As measured, BiI (C2/m) has a band gap of 0.12 eV (at 316 K, by angle-resolved photoemission, on a single crystal). PBEsol+D3 gives a neutral I vacancy defect (Vac(I)) (site 2 of 2) in beta-bismuth monoiodide (simulation box of 24 atoms) a calculated widest gap near the Fermi level of 0.264 eV and a calculated gap between filled and empty levels of 0.000 eV. HSE06+D3(BJ) gives Sn3Ti2S6Se4 (space group P3m1) a calculated widest gap near the Fermi level of 0.790 eV and a calculated gap between filled and empty levels of 0.790 eV. DFT-HSE06 gives N-site P (P(N)) in Ge2N2O (space group Cmc21) (6.25% P doping) a calculated widest gap near the Fermi level of 4.066 eV and a calculated gap between filled and empty levels of 4.066 eV. DFT-HSE06 predicts that Pt2RbS3 (space group R-3m) has a calculated widest gap near the Fermi level of 2.181 eV and a calculated gap between filled and empty levels of 2.181 eV. In the lab, Ag2HgI4 (I-4) shows a band gap of 2.45 eV (nanostructure, diffuse reflectance). DFT-HSE06 predicts that a neutral I vacancy defect (Vac(I)) in tetragonal silver tetraiodomercurate (simulation box of 35 atoms) has a calculated widest gap near the Fermi level of 1.148 eV, a net spin moment of the cell of 1 μB and a largest spin moment on one atom of 0.234 μB. DFT-HSE06 gives S-site As (As(S)) (site 1 of 4) in Zn3Hg3S4Se2 (space group Pmm2) (1 in every 8 substituted) a calculated widest gap near the Fermi level of 0.741 eV and a calculated gap between filled and empty levels of 0.000 eV. HSEsol predicts that a neutral Hg self-interstitial (Hg(i)) in HgBeS2 (space group R3m) (simulation box of 28 atoms) has a calculated widest gap near the Fermi level of 1.858 eV and a calculated gap between filled and empty levels of 1.858 eV. DFT-HSE06 predicts that Ge-site Ni (Ni(Ge)) (6-fold site) in post-titanite CaGe2O5 (1 in every 8 substituted) has a calculated widest gap near the Fermi level of 3.004 eV and a calculated gap between filled and empty levels of 3.004 eV. As measured, undoped BeO (P63mc) has a band gap of 10.5 eV (300 K, average over anisotropy). HLE17 gives Cl substituting for O in BeO (space group Pm-3n) (1 in 24) a calculated widest gap near the Fermi level of 6.378 eV and a calculated gap between filled and empty levels of 0.000 eV. DFT-HSE06 predicts that Ga4Al2P5As (space group P3m1) has a calculated widest gap near the Fermi level of 2.039 eV and a calculated gap between filled and empty levels of 2.039 eV. DFT-HSE06 predicts that As-site Se (Se(As)) in Al2In3AsSb4 (space group I-4m2) (1 in every 5 substituted) has a calculated widest gap near the Fermi level of 0.534 eV and a calculated gap between filled and empty levels of 0.000 eV. evGW@r2SCAN predicts that a neutral S self-interstitial (S(i)) in Zn2Cd5STe6 (space group P1) (simulation box of 28 atoms) has a calculated widest gap near the Fermi level of 1.501 eV and a calculated gap between filled and empty levels of 1.501 eV. In experiments on undoped LaAlO3 (perovskite, R-3c), the band gap is 5.6 eV. HSE12s gives Al-site W (W(Al)) in rhombohedral lanthanum aluminate (space group R-3c) (1 in every 8 substituted) a calculated widest gap near the Fermi level of 3.357 eV, a calculated gap between filled and empty levels of 2.349 eV and a net spin moment of the cell of 3 μB. LC-ωPBE gives Sn-site vanadium in SnFeAg2Se4 (space group Pmn21) (1 in every 4 substituted) a calculated widest gap near the Fermi level of 5.926 eV, a calculated gap between filled and empty levels of 5.926 eV, a net spin moment of the cell of 1 μB and a largest spin moment on one atom of 3.573 μB. Measurements on undoped YNbO4 (monoclinic fergusonite, C2/c) find a band gap of 4.55 eV (powder, UV-vis diffuse reflectance). DFT-HSE06 gives Y-site Cd (Cd(Y)) in fergusonite yttrium niobate (space group C2/c) (1 in every 4 substituted) a calculated widest gap near the Fermi level of 4.543 eV, a calculated gap between filled and empty levels of 0.223 eV, a net spin moment of the cell of 1 μB and a largest spin moment on one atom of 0.219 μB. DFT-PBEsol gives Cu substituting for Pd in K2PdF3Cl (space group Amm2) (1 in 4) (remark: doubtful) a calculated widest gap near the Fermi level of 1.827 eV. AM05 predicts that Cd-site Li (Li(Cd)) (site 4 of 4) in Hg2Cd4S3Se3 (space group Pmm2) (1 in every 8 substituted) has a calculated widest gap near the Fermi level of 0.564 eV and a calculated gap between filled and empty levels of 0.000 eV. SCAN+rVV10 gives neutral Se on the S site (Se(S)) (next to 4 Cd) in Zn3Cd3S2Se4 (space group P3m1) (simulation box of 48 atoms) a calculated widest gap near the Fermi level of 1.153 eV and a calculated gap between filled and empty levels of 1.153 eV. DFT-HSE06 gives Ni-site Cu (Cu(Ni)) in NiSnO3 (nickel stannate) (space group R3c) (1 in every 8 substituted) (remark: doubtful) a calculated widest gap near the Fermi level of 2.480 eV. As measured, WO3 (phase not stated) has a band gap of 2.8 eV (indirect, approximate). DFT-HSE06 gives ReO3-type tungsten trioxide a calculated widest gap near the Fermi level of 1.636 eV and a calculated gap between filled and empty levels of 1.636 eV. DFT-HSE06 gives Sb substituting for Si in Zn2GeSi2O8 (space group C2/m) (10% Sb) a calculated widest gap near the Fermi level of 2.141 eV, a calculated gap between filled and empty levels of 1.519 eV, a net spin moment of the cell of 1 μB and a largest spin moment on one atom of 0.221 μB. HISS predicts that a neutral Mn vacancy in a sheet of Ca2MnI6 (36-atom cell) has a calculated widest gap near the Fermi level of 4.772 eV, a calculated gap between filled and empty levels of 0.114 eV, a net spin moment of the cell of 13 μB and a largest spin moment on one atom of 4.719 μB. DFT-HSE06 gives neutral Ga on the In site (Ga(In)) in GaInCdSe2Te2 (space group C2) (simulation box of 35 atoms) a calculated widest gap near the Fermi level of 1.760 eV and a calculated gap between filled and empty levels of 1.760 eV. DFT-PBEsol gives S-site I (I(S)) (5-fold site) in InCuSrS3 (space group Cmcm) (1 in every 18 substituted) a calculated widest gap near the Fermi level of 0.423 eV and a calculated gap between filled and empty levels of 0.000 eV.